Calculated properties

When Pb2GeTe3 (space group Immm) is calculated with PBEsol, the heat of formation is -0.3 eV per atom.
We ran MACE-MPA-0 (machine-learned potential) on CuCoS2 (space group P6_3/mmc) and found that its volume is 16 A^3/atom.
When rutile GeO2 (space group P42/mnm) is calculated with rigid-ion Morse (force field), the compression modulus is 282 GPa. When it is measured, the bulk modulus is 259 GPa (single crystal, ultrasonics).
We ran r2SCAN-L on Ta3HfO8 (space group Cmmm) (remark: doubtful: it includes the strain energy of another functional's geometry) and found that its relative energy E_rel (reference: I4/mmm ordering) is -0.131 meV/atom.